Within DFT-r2SCAN, Ca2MgNi2O6 [#38] is found to have a ΔE_f of -2.07 eV atom⁻¹.
The (100) surface plane of Sr2MnTeO6 [#87] (thickness t = 5.6 Å) was studied in DFT-r2SCAN (remark: not the ground state), where its magnetic moment per atom equals 0.30 μB/atom.
Within HSE06+D3(BJ), a substitutional Sb impurity at the Nb site in Zr3NbTe8 [#166] (substitution level 1/4) is found to have a density of states within about 0.4 eV of the Fermi energy of 0.321 states/eV per atom.
Within DFT-PBEsol, the (110) surface of MgMnAu2 [P4/mmm] (6.8 Å film) is found to have a magnetic moment per atom of 1.07 μB/atom.
LaAg8Zn4 [I4/mmm] was studied in DFT-HSE06, where its ΔE_f equals -0.17 eV atom⁻¹.
Within DFT-PBEsol, a neutral Al vacancy (site 2 of 4) in Sc3InAl4N8 [Cm] (32-atom cell, from the pure elements) (remark: doubtful) is found to have a defect formation enthalpy ΔH_f of 7.69 eV.
Within DFT-PBEsol, rock-salt AgCl is found to have a theoretical largest eigenvalue gap in the neighborhood of the Fermi level of 0.725 eV and a theoretical electronic gap between occupied and empty levels of 0.725 eV. As measured, AgCl (Fm-3m) has a band gap of 3.0 eV.
A substitutional Sb impurity at the Nb site in a sheet of HfNb2Se6 (substitution level 1/6) was studied in vdW-DF3-opt2, where its workfunction equals 5.44 eV.
Within DFT-r2SCAN, VNi14Si [#123] (remark: doubtful) is found to have a unit-cell parameter a of 4.940 Å and a lattice parameter c of 6.942 Å.
The (100) surface plane of Ti2C [#62] (thickness t = 5.0 Å) was studied in DFT-r2SCAN, where its average nearest-neighbor distance equals 2.072 Å, its slab thickness d between the centres of the outermost atoms equals 3.841 Å and its closest atom–atom distance equals 2.016 Å.
Within DFT-r2SCAN, a substitutional C impurity at the O site (4-fold site) in Ca2Ga2O5 [#46] (substitution level 1/20) is found to have a ΔE_sub of 7.99 eV.
Within MACE-MPA-0 (machine-learned potential), the (100) surface plane of Fe3PtNi2 [#65] (thickness t = 5.4 Å) is found to have a surface formation energy of 2.19 J m⁻².
Sn substituting for Hf in HfTe3 [P21/m] (12.5% Sn) was studied in rMS-RPBEl (remark: doubtful), where its density of states within about 0.4 eV of the Fermi energy equals 0.392 states/eV per atom.
Nb5W [#12] was studied in DFT-PBEsol, where its unit-cell parameter a equals 7.953 Å, its b lattice parameter equals 4.579 Å, its lattice parameter c equals 5.644 Å, its crystallographic density D_x equals 10.48 g/cc, its average nearest-neighbor distance equals 2.796 Å and its average nearest-neighbor distance around W (CN = 8) equals 2.808 Å.
Within PET-MAD-S 1.6 (machine-learned potential), MgPb2Sn3Te6 [C2/m] is found to have a Voigt–Reuss–Hill shear modulus of 20.71 GPa, an E_Hill of 52.44 GPa and a Poisson's ratio (Voigt–Reuss–Hill average) of 0.266.
AgAl [#156] was studied in WC, where its density of states within about 0.4 eV of the Fermi energy equals 0.291 states/eV per atom.
Within DFT-PBEsol, Cd substituting for In in InSnBr3 [R3c] (1 in 6) is found to have a unit-cell parameter a of 7.614 Å, a lattice parameter c of 21.07 Å, a mean dopant-site bond length (CN = 6) of 2.843 Å and a relative change in volume per atom of -2.292 %.
The (11-20) surface of Mg2Zn3Se2Te3 [R3m] (6.4 Å film) was studied in DFT-HSE06, where its ionisation energy equals 5.95 eV.
Within r2SCAN+rVV10, a neutral Cr antisite on the W site (14-fold site) in W8Cr [#139] (periodic cell with 27 atoms) is found to have a density of states within about 0.4 eV of the Fermi energy of 0.513 states/eV per atom.
Within r2SCAN+D3(BJ)-ATM, Ge substituting for P in Zn3PBrI2 [Pm] (1 in 4) (remark: doubtful: it includes the strain energy of another functional's geometry) is found to have a ΔE_sub of 2.31 eV.
Bi2In3SbTe9 [#8] was studied in HISS+SOC, where its theoretical E_g^dir equals 0.750 eV.
Within DFT-HSE06, a substitutional Ir impurity at the Si site in β-cristobalite SiO2 [#122] (6.25% Ir substitution) is found to have a unit-cell parameter a of 5.127 Å, a lattice parameter c of 7.008 Å, a mean dopant-site bond length (CN = 4) of 1.878 Å and a relative change in volume per atom of -0.116 %.
Within DFT-PBEsol, the (100) surface plane of CeOs2Si2 [#139] (thickness t = 6.2 Å) is found to have a workfunction of 4.31 eV.
Within DFT-PBEsol, Sr3PdAl3Ge2 [#189] is found to have a volume per atom of 22.4 Å^3/atom.
The (001) surface of ScTiNi [Pnma] (7.3 Å film) was studied in DFT-HSE06, where its density of states within about 0.2 eV of the Fermi energy equals 0.530 states/eV per atom.
Within r2SCAN+rVV10, a substitutional Br impurity at the Te site (6-fold site) in Sn2Sb2STe4 [#164] (substitution level 1/16) is found to have a unit-cell parameter a of 4.321 Å, a lattice parameter c of 17.17 Å, a mean dopant-site bond length (CN = 6) of 3.209 Å and a relative change in volume per atom of 0.781 %.
Within DFT-r2SCAN, As substituting for Si in Ga2SiTe [I-42d] (1 in 8) is found to have a ΔE_sub of -0.02 eV.
A neutral Te monovacancy (3-fold site) in Cr4AlTe8 [#216] (vs. pure elements, 26 atoms/cell) was studied in MACE-MPA-0 (machine-learned potential), where its defect formation enthalpy ΔH_f equals 1.65 eV.
Within r2SCAN+SOC, a substitutional In impurity at the Al site in PtNi3Al4 [#139] (substitution level 1/16) is found to have a density of states within about 0.4 eV of the Fermi energy of 0.430 states/eV per atom.
The (010) surface plane of double perovskite Sr2YTaO6 (thickness t = 5.9 Å) was studied in MACE-MPA-0 (machine-learned potential), where its surface formation energy equals 0.96 J m⁻².
The (11-20) surface plane of Ni3Ag3Sn2 [#166] (thickness t = 10.9 Å) was studied in DFT-r2SCAN, where its surface formation energy equals 1.05 J m⁻².
A neutral In-on-Cu antisite (site 3 of 3) in ZrCu9In2 [R-3m] (36-atom cell) was studied in DFT-HSE06, where its density of states within about 0.4 eV of the Fermi energy equals 0.316 states/eV per atom.